1. β-SiC, Cu-on-C substitution, 1×10²⁰ cm⁻³ defects in the +3 charge state, Cu displaced on relaxation into an interstitial–vacancy-like pair, without phonon–carrier scattering: PBEsol (partly with r²SCAN force constants) + T-matrix and Boltzmann transport (remark: the same calculation in r2SCAN missed its lab check on dopants that give free carriers; the defect's scattering is probably a little low; may not be converged in the phonon mesh; from a small supercell, whose images affect the defect strongly) lattice thermal conductivity κL at 300 K including only the force-constant perturbation of the defect 192 W/m-K
2. alpha-Al2O3 (space group R-3c), As on Al's site, charge -2, As relaxed off the site, no free-carrier scattering, 1e20 defects/cm³, averaged over directions: r²SCAN + T-matrix and Boltzmann transport (remark: this method missed its lab check on dopants that give free carriers; the defect's scattering is probably a little low) lattice thermal conductivity κL at 300 K including only the force-constant perturbation of the defect 27.8 W/m-K
3. ZnInGaO4 (space group R3m), P on Zn's site, ordered model, charge +3, no free-carrier scattering, 1e20 defects/cm³: r²SCAN + T-matrix and Boltzmann transport (remark: this method missed its lab check on dopants that give free carriers; the defect's scattering is probably a little low; the real, disordered material conducts heat much less well) lattice thermal conductivity perpendicular to the c axis at 300 K 18.1 W/m-K, c-axis lattice thermal conductivity κL at 300 K 13.6 W/m-K
4. c-In2O3, Fe interstitial defect, q = +2, 4 unpaired spins, without phonon-carrier scattering: PBEsol (partly with r²SCAN force constants) + T-matrix and Boltzmann transport (remark: the same calculation in r2SCAN missed its lab check on dopants that give free carriers; the defect's scattering is probably a little low; leaves out scattering by the defect's spin or reorientation; may not be converged in the phonon mesh; rough, as an atom is too loosely held to be harmonic) lattice thermal conductivity at 300 K for a defect concentration of 1 × 10¹⁷ cm⁻³ 12.8 W/m-K, lattice thermal conductivity at 300 K for a defect concentration of 1 × 10¹⁸ cm⁻³ 12.6 W/m-K, phonon contribution to the thermal conductivity at 300 K with 1 × 10¹⁹ defects per cm³ 11.4 W/m-K, 300 K lattice thermal conductivity at a defect density of 1E20 cm-3 7.48 W/m-K
5. α-Ge, substitutional Au impurity, q = -1, no scattering by free electrons or holes: HSE06 (partly with r²SCAN force constants) + T-matrix and Boltzmann transport (remark: the same calculation in r2SCAN missed its lab check on dopants that give free carriers; rough, as it's largely extrapolated to long waves; rough, as its electronic state depends on the k-points; the force constants are rough) κL at 300 K with 1 × 10²¹ defects/cm³ 7.12 W/m-K
6. B1 N1 (space group No. 216), Na-on-B substitution, 1E20 defects/cc, defect charge -2, free-carrier scattering off: PBEsol (partly with r²SCAN force constants) + T-matrix and Boltzmann transport (remark: the same calculation in r2SCAN missed its lab check on dopants that give free carriers) lattice thermal conductivity κL at 300 K in the mass-only approximation for defect scattering 640 W/m-K
7. wurtzite AlN (space group No. 186), Ni-on-Al substitution, neutral defect with 3 unpaired electrons, directionally averaged: r²SCAN + T-matrix and Boltzmann transport (remark: this method missed its lab check; leaves out scattering by the defect's spin or reorientation) lattice thermal conductivity at 300 K for a defect concentration of 1 × 10¹⁷ cm⁻³ 344 W/m-K, lattice thermal conductivity at 300 K for a defect concentration of 1 × 10¹⁸ cm⁻³ 338 W/m-K, phonon contribution to the thermal conductivity at 300 K with 1 × 10¹⁹ defects per cm³ 300 W/m-K, 300 K lattice thermal conductivity at a defect density of 1E20 cm-3 185 W/m-K, κL at 300 K with 1 × 10²¹ defects/cm³ 74.8 W/m-K
8. Si-I, substitutional W impurity, neutral defect with 2 unpaired electrons, concentration 1 × 10²⁰ cm⁻³: r²SCAN + T-matrix and Boltzmann transport (remark: this method missed its lab check; leaves out scattering by the defect's spin or reorientation) phonon thermal conductivity at 300 K with mean free paths limited to 20 nm by boundary scattering 12.7 W/m-K, phonon thermal conductivity at 300 K with mean free paths limited to 100 nm by boundary scattering 23.1 W/m-K, phonon thermal conductivity at 300 K with mean free paths limited to 1000 nm by boundary scattering 32.4 W/m-K
9. α-Ga2O3, Zr-on-Ga substitution, charge state +1, free-carrier scattering neglected, defect concentration 1 × 10²⁰ cm⁻³, directionally averaged: r²SCAN + T-matrix and Boltzmann transport (remark: this method missed its lab check on dopants that give free carriers; the defect's scattering is probably a little low) phonon thermal conductivity at 300 K with mean free paths limited to 20 nm by boundary scattering 5.61 W/m-K, phonon thermal conductivity at 300 K with mean free paths limited to 100 nm by boundary scattering 8.57 W/m-K, phonon thermal conductivity at 300 K with mean free paths limited to 1000 nm by boundary scattering 12.6 W/m-K
10. cubic diamond (C), substitutional Mo impurity, neutral defect with 2 unpaired electrons, concentration 1 × 10²⁰ cm⁻³: PBEsol (partly with r²SCAN force constants) + T-matrix and Boltzmann transport (remark: the same calculation in r2SCAN missed its lab check; leaves out scattering by the defect's spin or reorientation; from a small supercell, whose images affect the defect strongly) phonon thermal conductivity at 300 K with mean free paths limited to 20 nm by boundary scattering 62.2 W/m-K, phonon thermal conductivity at 300 K with mean free paths limited to 100 nm by boundary scattering 162 W/m-K, phonon thermal conductivity at 300 K with mean free paths limited to 1000 nm by boundary scattering 294 W/m-K
11. wurtzite ZnO, Li-on-Zn substitution, defects of charge -1, no scattering by free electrons or holes, mean over crystal directions: HSE06 (partly with r²SCAN force constants) + T-matrix and Boltzmann transport (remark: the same calculation in r2SCAN missed its lab check on dopants that give free carriers; the defect's scattering is probably a little low) lattice thermal conductivity at 300 K for a defect concentration of 1 × 10¹⁷ cm⁻³ 54.1 W/m-K, lattice thermal conductivity at 300 K for a defect concentration of 1 × 10¹⁸ cm⁻³ 54.0 W/m-K, phonon contribution to the thermal conductivity at 300 K with 1 × 10¹⁹ defects per cm³ 52.8 W/m-K, 300 K lattice thermal conductivity at a defect density of 1E20 cm-3 44.2 W/m-K, κL at 300 K with 1 × 10²¹ defects/cm³ 22.3 W/m-K
12. zinc-blende Ge0.5Si0.5, Sn-on-Ge substitution, ordered model, charge q = 0, n_def = 1×10²⁰ cm⁻³: PBEsol (partly with r²SCAN force constants) + T-matrix and Boltzmann transport (remark: the same calculation in r2SCAN missed its lab check; the real, disordered material conducts heat much less well) lattice thermal conductivity κL at 300 K in the mass-only approximation for defect scattering 74.1 W/m-K, lattice thermal conductivity κL at 300 K including only the force-constant perturbation of the defect 97.4 W/m-K
13. ZB InP, Gd-on-In substitution, neutral charge state: PBEsol (partly with r²SCAN force constants) + T-matrix and Boltzmann transport (remark: the same calculation in r2SCAN missed its lab check) lattice thermal conductivity at 300 K for a defect concentration of 1 × 10¹⁷ cm⁻³ 50.6 W/m-K, lattice thermal conductivity at 300 K for a defect concentration of 1 × 10¹⁸ cm⁻³ 47.1 W/m-K, phonon contribution to the thermal conductivity at 300 K with 1 × 10¹⁹ defects per cm³ 34.4 W/m-K, 300 K lattice thermal conductivity at a defect density of 1E20 cm-3 19.2 W/m-K, κL at 300 K with 1 × 10²¹ defects/cm³ 8.60 W/m-K
14. monoclinic HfO2 (space group P21/c), Ti on Hf's site, neutral, averaged over directions: r²SCAN + T-matrix and Boltzmann transport (remark: this method missed its lab check; the host's anharmonic force constants fit less well than usual) lattice thermal conductivity at 300 K for a defect concentration of 1 × 10¹⁷ cm⁻³ 13.0 W/m-K, lattice thermal conductivity at 300 K for a defect concentration of 1 × 10¹⁸ cm⁻³ 13.0 W/m-K, phonon contribution to the thermal conductivity at 300 K with 1 × 10¹⁹ defects per cm³ 12.9 W/m-K, 300 K lattice thermal conductivity at a defect density of 1E20 cm-3 12.2 W/m-K, κL at 300 K with 1 × 10²¹ defects/cm³ 8.55 W/m-K
15. zinc-blende BP, Sb-on-B substitution, 1E20 defects/cc, defect charge +2, free-carrier scattering off: PBEsol (partly with r²SCAN force constants) + T-matrix and Boltzmann transport (remark: the same calculation in r2SCAN missed its lab check on dopants that give free carriers; from a small supercell, whose images affect the defect strongly) phonon thermal conductivity at 300 K with mean free paths limited to 20 nm by boundary scattering 26.0 W/m-K, phonon thermal conductivity at 300 K with mean free paths limited to 100 nm by boundary scattering 56.3 W/m-K, phonon thermal conductivity at 300 K with mean free paths limited to 1000 nm by boundary scattering 88.8 W/m-K
16. tetragonal rutile SnO2, N-on-O substitution, 1E20 defects/cc, defect charge -1, free-carrier scattering off: r²SCAN + T-matrix and Boltzmann transport (remark: this method missed its lab check on dopants that give free carriers; the defect's scattering is probably a little low) lattice thermal conductivity perpendicular to the c axis at 300 K 38.6 W/m-K, c-axis lattice thermal conductivity κL at 300 K 56.5 W/m-K
17. zinc-blende GaAs (space group F-43m), Mn on Ga's site, charge -1, 5 unpaired electrons, no free-carrier scattering, 1e20 defects/cm³: r²SCAN + T-matrix and Boltzmann transport (remark: this method missed its lab check on dopants that give free carriers; the defect's scattering is probably a little low; leaves out scattering by the defect's spin or reorientation) lattice thermal conductivity κL at 300 K including only the force-constant perturbation of the defect 30.8 W/m-K
18. argutite (GeO2): r²SCAN + Boltzmann transport (3- and 4-phonon and isotope scattering) (remark: not checked against measurements) lattice thermal conductivity perpendicular to the c axis at 300 K 44.6 W/m-K, c-axis lattice thermal conductivity κL at 300 K 71.3 W/m-K [lab value: GeO2 (P42/mnm): thermal conductivity = 52.9 W/(m K) (film, 1100 nm, along c, 300 K, time-domain thermoreflectance)]
19. MgO (space group Fm-3m), Cl on O's site, charge +1, no free-carrier scattering, 1e20 defects/cm³: r²SCAN + T-matrix and Boltzmann transport (remark: this method missed its lab check on dopants that give free carriers) lattice thermal conductivity κL at 300 K in the mass-only approximation for defect scattering 50.4 W/m-K
20. cubic BAs (space group No. 216), Cr-on-B substitution, neutral charge state, spin magnetic moment 3 μB: r²SCAN + T-matrix and Boltzmann transport (remark: this method missed its lab check; leaves out scattering by the defect's spin or reorientation; rough, as an atom is too loosely held to be harmonic) lattice thermal conductivity at 300 K for a defect concentration of 1 × 10¹⁷ cm⁻³ 1390 W/m-K, lattice thermal conductivity at 300 K for a defect concentration of 1 × 10¹⁸ cm⁻³ 1070 W/m-K, phonon contribution to the thermal conductivity at 300 K with 1 × 10¹⁹ defects per cm³ 381 W/m-K, 300 K lattice thermal conductivity at a defect density of 1E20 cm-3 62.5 W/m-K, κL at 300 K with 1 × 10²¹ defects/cm³ 8.08 W/m-K
21. zinc-blende GaP (space group F-43m), Si on Ga's site, charge +1, no free-carrier scattering, 1e20 defects/cm³: PBEsol (partly with r²SCAN force constants) + T-matrix and Boltzmann transport (remark: the same calculation in r2SCAN missed its lab check on dopants that give free carriers; the defect's scattering is probably a little low) phonon thermal conductivity at 300 K with mean free paths limited to 20 nm by boundary scattering 6.89 W/m-K, phonon thermal conductivity at 300 K with mean free paths limited to 100 nm by boundary scattering 16.5 W/m-K, phonon thermal conductivity at 300 K with mean free paths limited to 1000 nm by boundary scattering 38.7 W/m-K
22. beta-Si3N4 (space group P63/m), vacancy on N's site, 2c (on the threefold axis) N site, charge +1, no free-carrier scattering, averaged over directions: PBEsol (partly with r²SCAN force constants) + T-matrix and Boltzmann transport (remark: the same calculation in r2SCAN missed its lab check on dopants that give free carriers; the defect's scattering is probably a little low; this method makes the pure crystal's conductivity far too high; a lower structure may have been missed; this charge state may not be the stable one) lattice thermal conductivity at 300 K for a defect concentration of 1 × 10¹⁷ cm⁻³ 163 W/m-K, lattice thermal conductivity at 300 K for a defect concentration of 1 × 10¹⁸ cm⁻³ 160 W/m-K, phonon contribution to the thermal conductivity at 300 K with 1 × 10¹⁹ defects per cm³ 143 W/m-K, 300 K lattice thermal conductivity at a defect density of 1E20 cm-3 88.1 W/m-K, κL at 300 K with 1 × 10²¹ defects/cm³ 35.8 W/m-K